κ-AlCo₃C (Pm3̄m); r²SCAN (remark: doubtful); density of electronic states g(E) within roughly 0.2 eV on either side of the Fermi level 0.485 states/eV per atom
orthorhombic SiSe₂; SevenNet-0+D3(BJ) (machine-learned potential) (remark: doubtful: it relaxed to a cell whose proportions differ from the given one's by over 8%); atomic volume 26.7 Å3/atom; vs experiment: volume 28.28 Å³/atom (diffraction)
monoclinic WO3 (P21/c), +2.4% biaxial strain in the (100) plane; MACE-MPA-0 (machine-learned potential); atomic volume 14.9 Å3/atom; vs experiment: unstrained WO3 (P21/c): volume 13.22 Å³/atom (diffraction)
Zr2PtNiSi4 (Pm), +1% biaxial strain in the (001) plane; PBE; first-shell Ni bond distance (max.) 2.807 angstrom; out-of-plane strain ε⊥ for the (001) orientation -1.045 %
Bi2In2SeTe5, sheet; PBE (remark: doubtful); EA 4.53 eV
FeZnO2 (P-6m2); vdW-DF-cx (remark: not the ground state); frequency of the lowest Γ-point optical mode (negative values denote imaginary frequencies) 132.2 cm-1
HfGeSi2O8 (Imm2), at 5 GPa; PBEsol; average electron effective mass 0.39 m_e
cubic perovskite TiSrO₃, +0.5% strain applied along the [111] axis; GW (G₀W₀@PBE); calculated lowest direct bandgap 3.722 eV; vs experiment: unstrained TiSrO3 (cubic perovskite, Pm-3m): smallest direct gap 3.77 eV (single crystal, 300 K, spectroscopic ellipsometry)
Li8SiGeO8 (Amm2), +1% uniaxial strain along [010], other dimensions held; PBEsol; calculated lowest direct bandgap 4.304 eV
LaLuO3 (P3m1); PBEsol; B0 137 GPa
ordered Sn₀.₅Ge₀.₅ (Cm), biaxial ε∥ = +0.5%, (001) plane; PET-OMat-S (machine-learned potential); atomic volume 24.0 Å3/atom
ordered CsBr₀.₅I₀.₅ (P4/mmm); PBEsol; average electron effective mass 0.36 m_e
yttrium scandium indium nitride YScInN₃ (P3m1); GW (G₀W₀@PBE); calculated lowest direct bandgap 2.961 eV
hafnium tungsten oxide HfWO₅ (Pm), biaxial ε∥ = +1%, (100) plane; PBE; unit-cell edge length a 3.902 angstrom; length of lattice vector b 3.863 angstrom; c 6.725 angstrom; density ρ 7.368 g cm⁻³; mean distance to the closest neighbouring atom 1.911 angstrom; min. W–1NN distance 1.802 angstrom
wurtzite AlP (P6₃mc), uniaxial strain ∥ [112̄0]: +3%, transverse dimensions constant; HSE06; calculated band gap 2.36 eV; vs experiment: unstrained AlP (F-43m): band gap 2.45 eV (300 K, indirect)
ordered W₀.₅Mo₀.₅S₂ (Pm), biaxial ε∥ = +0.75%, (001) plane; PBE+D3(BJ); calculated band gap 0.81 eV; vs experiment: unstrained W0.5Mo0.5S2 (alloy, P63/mmc): band gap 1.4 eV (photoluminescence at ambient conditions)
aluminum gallium oxide AlGaO₃ (R3c), under biaxial strain of +3.6% in the (0001) plane, other dimensions fixed; WC; average electron effective mass 0.30 m_e
ordered PbZr₀.₅Ti₀.₅O₃ (P4/mmm); optB86b-vdW (remark: doubtful: it includes the strain energy of another functional's geometry); ΔHf -2.60 eV atom⁻¹
tantalum niobium tungsten oxide Ta₂NbWO₈ (Imm2); PET-MAD-S 1.6 (machine-learned potential); atomic volume 11.6 Å3/atom
tantalum tungsten arsenide TaWAs₂ (Pmm2), biaxial ε∥ = -1.2%, (100) plane; r2SCAN+SOC; density of electronic states g(E) within roughly 0.2 eV on either side of the Fermi level 0.379 states/eV per atom; mean carrier speed at the Fermi energy 4.222 10⁵ m/s
InAlSe3 (R-3c); PBE; unit-cell edge length a 6.797 angstrom; c 17.68 angstrom; density ρ 5.334 g cm⁻³; mean distance to the closest neighbouring atom 2.585 angstrom; min. Al–1NN distance 2.583 angstrom; first-shell Al bond distance (max.) 2.583 angstrom
TaSi5C6 (P3m1), -1.6% biaxial strain in the (11-20) plane; r²SCAN; atomic volume 10.7 Å3/atom
calcium palladium arsenide CaPd₂As₂ (I4/mmm), biaxial ε∥ = +2%, (001) plane; SevenNet-l3i5 (machine-learned potential) (remark: without LO-TO splitting); maximum zone-center phonon frequency (no LO-TO splitting) 237 cm-1
GaIn₂AsSb₂ (P3m1); r²SCAN; B0 50 GPa